Within DFT-PBE, Ga2SSb2SeTe4 in Imm2, #44 is found to have a cell volume per atom of 28.0 Å3/atom. Within DFT-PBEsol, I3PbTl in Pm-3m, #221 (under 6 GPa pressure) is found to have a calculated VBM–CBM gap of 0.43 eV. Experimentally, I3PbTl (Cmcm) at ambient pressure has a band gap of 2.17 eV (single crystal, UV-vis-IR absorption spectroscopy). Cd2N4SiSn in Pc, #7 (under +3% shear between [010] and [001]) was studied in r²SCAN+rVV10, where its me* equals 0.15 mₑ. Within TPSS, BiLi2NbO6 in R3, #146 ((0001) in-plane biaxial strain of +3.6%) is found to have a calculated VBM–CBM gap of 0.21 eV. Within DFT-PBEsol, Ge2COS in Cc (-0.75% biaxial strain in the (001) plane) is found to have a me* of 0.37 mₑ. Within DFT (r2SCAN), Al4PAs3 in P-43m is found to have a formation energy of -0.66 eV/atom. Within PBE+D3(BJ), Ag2PbSe4Sn in I-4, #82 is found to have a directionally averaged hole effective mass (harmonic mean) of 0.707 mₑ. Within DFT (LDA), 2H-Ge (+1% strain applied along the [11-20] axis) is found to have a cell volume per atom of 22.0 Å3/atom. Experimentally, unstrained Ge (Fd-3m) has a volume of 22.64 Å³/atom (298 K, diffraction). Within DFT (r2SCAN), GeO6SiZr in P2, #3 (keeping the TiGeSiO6 lattice) is found to have a calculated minimum direct band gap of 5.447 eV. Hf2MoSi4Ti in Pmmm, #47 was studied in PET-MAD-S 1.6 (machine-learned potential), where its cell volume per atom equals 15.9 Å3/atom. Within PBE+D3(BJ), Ga4SSe2Te in P3m1, #156 (P3m1 atomic arrangement with 0% mixed pairs) is found to have a lattice parameter a of 3.819 Å, a c-axis lattice parameter of 15.86 Å, a D_calc of 4.944 g/cm3 and an average nearest-neighbor distance of 2.473 Å. Within HSE06@PBE, BiNaO6Sn2 in C2/m, #12 is found to have a calculated VBM–CBM gap of 3.03 eV. Within DFT-PBEsol, AlGa2P3 in P3m1, #156 ((0001) in-plane biaxial strain of +2%) is found to have a lattice parameter a of 3.930 Å, a c-axis lattice parameter of 9.346 Å, a D_calc of 3.446 g/cm3, an average nearest-neighbor distance of 2.363 Å, a minimum distance from P to its nearest neighbors of 2.356 Å and a maximum first-shell bond length around phosphorus of 2.391 Å. Within DFT-PBE, FeIr2Ni in P4/mmm is found to have a D_calc of 15.89 g/cm3, an average nearest-neighbor distance of 2.619 Å, a lattice parameter a of 3.805 Å, a c-axis lattice parameter of 3.601 Å and an avg. NN distance at the Ir site (12 neighbors) of 2.643 Å. Within DFT-PBE, GeN2OSi in P2_1, #4 (-1% strain applied along the [010] axis) is found to have an E_strain of 1.222 meV per atom and a stress along the uniaxial loading direction (positive for tension) of -2.500 GPa. Within DFT (r2SCAN), TlIn2 in P6/mmm (on the lattice of TlBi2) (remark: doubtful: differences from other cells or methods may come from unequal k-meshes, smearings or other settings) is found to have a minimum optical phonon frequency ω_min at the Γ point (imaginary modes negative) of 27.81 cm⁻¹. Within DFT (r2SCAN), Ba2O6PbZr in Fm-3m, #225 ((111) in-plane biaxial strain of -0.75%) (remark: doubtful) is found to have a directionally averaged hole effective mass (harmonic mean) of 1.297 mₑ. Ge5Si3 in P3m1, #156 (-3.6% strain applied along the [0001] axis) was studied in Tersoff (force field), where its cell volume per atom equals 21.1 Å3/atom. Within mBJ, CO8SiSn2 in C2, #5 ((100) in-plane biaxial strain of +3%, no out-of-plane cell relaxation) is found to have a me* of 0.88 mₑ. CuRu2 in I4/mcm, #140 was studied in DFT (LDA), where its electronic DOS in a window of about ±0.2 eV centered on the Fermi energy equals 1.090 states/eV per atom. Sc3Al2N5 in Immm was studied in DFT-PBEsol (remark: without LO-TO splitting), where its highest optical phonon frequency at Γ equals 704 cm⁻¹. L12 FeNi3 in Pm-3m, #221 was studied in DFT-PBE, where its electronic DOS in a window of about ±0.2 eV centered on the Fermi energy equals 0.736 states/eV per atom, its average electron speed at the Fermi level equals 3.002 10⁵ m/s, its spin polarisation near the Fermi level equals -57.92 % and its max. atomic spin moment ms equals 2.864 μB. As measured, FeNi3 (Pm-3m) has an ordered moment of 3.1 μB (single crystal, for Fe, 300 K, atomically ordered, neutron scattering). Within DFT (r2SCAN), CrGeNi4O8 in F-43m, #216 is found to have a magnetic moment per atom of 0.43 μB per atom. S2Sn in P6_3/mmc, #194 was studied in optB88-vdW (remark: doubtful), where its electronic DOS in a window of about ±0.2 eV centered on the Fermi energy equals 0.173 states/eV per atom. Within DFT-PBEsol, CdS2Zn in P3m1, #156 (P3m1 atomic arrangement with 50% mixed pairs) is found to have an energy per atom referenced to the P3m1-ordered phase with 25% unlike pairs of 0.131 meV per atom. Within DFT-PBEsol, hexagonal BaSe3V ((0001) in-plane biaxial strain of +1%) is found to have an electronic DOS in a window of about ±0.2 eV centered on the Fermi energy of 0.815 states/eV per atom and a spin polarisation near the Fermi level of 73.73 %. AlBrPRb in Cc, #9 was studied in DFT-PBEsol, where its formation energy equals -0.80 eV/atom. Within DFT-PBEsol, anatase O2Ti is found to have a lattice parameter a of 3.765 Å, a c-axis lattice parameter of 9.549 Å, a D_calc of 3.918 g/cm3, an average nearest-neighbor distance of 1.926 Å, a minimum distance from O to its nearest neighbors of 1.926 Å and a maximum first-shell bond length around oxygen of 1.981 Å. As measured, O2Ti (I41/amd) has a = 3.785, c = 9.514 Å (anatase) and a density of 3.84 g/cm³ (anatase, theoretical density). LaLuO3 in P3m1, #156 was studied in DFT-PBE (remark: doubtful: it includes the strain energy of another functional's geometry), where its formation energy equals -3.31 eV/atom. GaAlO3 in R32 (R32 order with 12% unlike pairs) was studied in DFT-PBEsol, where its cell volume per atom equals 9.1 Å3/atom. Within DFT-PBEsol, BiNa3Se3 in P2_13, #198 (under 2 GPa pressure) is found to have a calculated minimum direct band gap of 1.821 eV. Within DFT (LDA), ReRu in P3m1 is found to have a calculated VBM–CBM gap of 0.00 eV.